DFT results

Within r²SCAN, NbRh$_2$Co [P4/mmm, #123] is found to have an elastic stiffness coefficient c$_{13}$ of 196.6 GPa, an elastic stiffness coefficient c$_{33}$ of 418.2 GPa, an elastic stiffness coefficient c$_{44}$ of 178.2 GPa, a Poisson's ratio ν$_H$ in the Hill approximation of 0.264, an aggregate compressional wave velocity V$_P$ of 6.531 km/s and a polycrystalline transverse sound velocity of 3.698 km/s.
LaMnNP [P4/nmm, #129] was studied in LDA (remark: doubtful), where its polycrystalline transverse sound velocity equals 3.661 km/s and its θ$_D$^el equals 502.8 K.
Within rSCAN, Zr$_2$GePTe$_2$ [P$\bar{4}$m2, #115] is found to have a reflectance at 589 nm of 41.91 %, an index of refraction n for 589 nm light of 3.958, a k at 589 nm of 1.635, an index of refraction n for 193 nm light of 1.538 and a k at 193 nm of 2.334.
Within GFN1-xTB (tight binding), dibismuth tritelluride [P$\bar{3}$m1, #164] ((0001)-plane biaxial strain: -1%) is found to have a total energy per atom referenced to zero strain of 0.952 meV/atom and an average of the two in-plane principal stresses (tension taken as positive) of -0.528 GPa.
Within r²SCAN, YAB (YAl$_3$B$_4$O$_{12}$) [R32, #155] (at a pressure of 16 GPa) is found to have an average volume per atom of 8.4 Å3/atom. In the lab, YAl3B4O12 (R32) at ambient pressure shows a volume of 9.02 Å³/atom (diffraction).
MnFePdNi5 [P4/mmm] was studied in GGA-PBEsol, where its density equals 9.352 g/cm^3, its average nearest-neighbor distance equals 2.497 Å, its unit-cell parameter a equals 3.578 Å, its unit-cell parameter c equals 7.083 Å and its Pd-site bond length averaged over the 12 nearest neighbours equals 2.543 Å.
AgLa$_2$O$_3$H [Immm, #71] was studied in SevenNet-l3i5 (machine-learned potential), where its average volume per atom equals 14.8 Å3/atom.
C18H10F2N2O4 [P21/c] (at 2 GPa) was studied in LDA, where its calculated energy band gap equals 0.00 eV.